Benchmark for spinel CuCr2S4

Net moment. Calculations give 0.722 μB/atom with GGA-PBE, 0.719 μB/atom with GGA-PBEsol, 0.73 μB/atom with r²SCAN, 0.715 μB/atom with DFT-LDA and 0.722 μB/atom with revPBE. Experiment gives 0.71 μB (saturation moment per atom, spinel, approximate value).

Band gap. Calculations give 0.00 eV with HSE, 0.00 eV with r²SCAN, 0.00 eV with DFT-LDA, 0.00 eV with revPBE, 0.00 eV with GGA-PBE and 0.00 eV with GGA-PBEsol. In the lab it is 0 eV (spinel, metallic, no gap).

Volume. Calculations give 17 Å³/atom with r²SCAN, 17.08 Å³/atom with SevenNet-0 (machine-learned potential), 16.22 Å³/atom with GGA-PBEsol, 17.04 Å³/atom with GGA-PBE and 17.32 Å³/atom with MACE-MPA-0 (machine-learned potential). In the lab it is 16.86 Å³/atom (diffraction).